With HSE12s, we obtain for PtLuP [#38] an average volume per atom of 18.2 A^3/atom. Calculations on zirconium monosulfide (ZrS) [#129] (ε_biax = -0.8% in the (110) plane) with TM yield an average volume per atom of 17.4 A^3/atom. Experiment gives unstrained ZrS (P4/nmm) a volume of 19.88 Å³/atom (diffraction). With hybrid DFT (HSE06), we obtain for manganese selenogallate (MnGa2Se4) [#121] an average volume per atom of 25.3 A^3/atom. As measured, MnGa2Se4 (I-4) has a volume of 24.76 Å³/atom (diffraction). With hybrid DFT (HSE06), we obtain for ordered In1.5Al0.5O3 [#148] an average volume per atom of 11.8 A^3/atom. With hybrid DFT (HSE06), we obtain for FeInF6 [#2] an average volume per atom of 15.0 A^3/atom. With DFT (r2SCAN), we obtain for platinous sulfide (PtS) [#131] an average volume per atom of 18.7 A^3/atom. Measurements on it find a volume of 18.36 Å³/atom (diffraction). Calculations on titanium disulphide (TiS2) [#136] (P = 4 GPa) with DFT (r2SCAN) yield an average volume per atom of 18.8 A^3/atom. Measurements on TiS2 (C2/m) at ambient pressure find a volume of 39.12 Å³/atom (diffraction). Calculations on CoMnRhTi3 [#139] with MACE-MPA-0 (machine-learned potential) yield an average volume per atom of 13.7 A^3/atom. With rVV10, we obtain for CSe2 [Cmce] (at 3 GPa) an average volume per atom of 23.4 A^3/atom. Calculations on In6N3PAs2 [#157] (P = 6 GPa) with DFT (r2SCAN) yield an average volume per atom of 19.8 A^3/atom. Calculations on LiGeAs [#160] with hybrid DFT (HSE06) yield an average volume per atom of 20.4 A^3/atom. With mBEEF, we obtain for Ga2HgSe2 [#166] an average volume per atom of 30.2 A^3/atom. Calculations on cadmium carbodiimide (CdCN2) [#166] (uniaxial [1-100] strain of +0.75%) with PET-OMat-S (machine-learned potential) yield an average volume per atom of 13.8 A^3/atom. Experiment gives unstrained CdCN2 (R-3m) a volume of 13.10 Å³/atom (diffraction). With r2SCAN+D3(BJ), we obtain for Ru2Al3 [I4/mmm] an average volume per atom of 13.3 A^3/atom. Calculations on ZnS [P3m1] with r2SCAN+rVV10 yield an average volume per atom of 19.3 A^3/atom. When ZnS (8-layer polytype, P63mc) is measured, the volume is 19.71 Å³/atom (diffraction). Calculations on Zr3CuN4 [#139] with DFT-PBEsol yield an average volume per atom of 11.5 A^3/atom.